- CsCu₃O₂ (P-3m1): HSE06 mean atomic volume 22.6 A^3/atom [lab value: volume = 21.65 Å³/atom (diffraction)]
- Ca₈Mn₁₅GeSb₁₆ (Cm): r2SCAN+rVV10 magnetic moment per atom 0.12 μB/atom
- Sr₆PbO₈ (Fm-3m): r²SCAN modulus of rigidity 51 GPa, Young's modulus 129 GPa
- RbTb2Ag3Te5 (Cmcm), neutral Te vacancy, Te-rich: r2SCAN+rVV10 defect formation energy 2.23 eV
- Y₃ZrO(111) surface (Pm-3m): r2SCAN+rVV10 surface energy per unit area 1.32 J/m²
- D019 MoIr₃: r²SCAN mean atomic volume 14.4 A^3/atom [lab value: volume = 14.29 Å³/atom (diffraction)]
- Fe₂₁Al₂B₆ (Fm-3m): revTPSS formation enthalpy -0.23 eV/atom
- La₄AgO₇ (C2/m): HSE06 (remark: or more, without spin-orbit coupling) HSE06 conduction-band effective mass in the heavy-mass direction 50 m0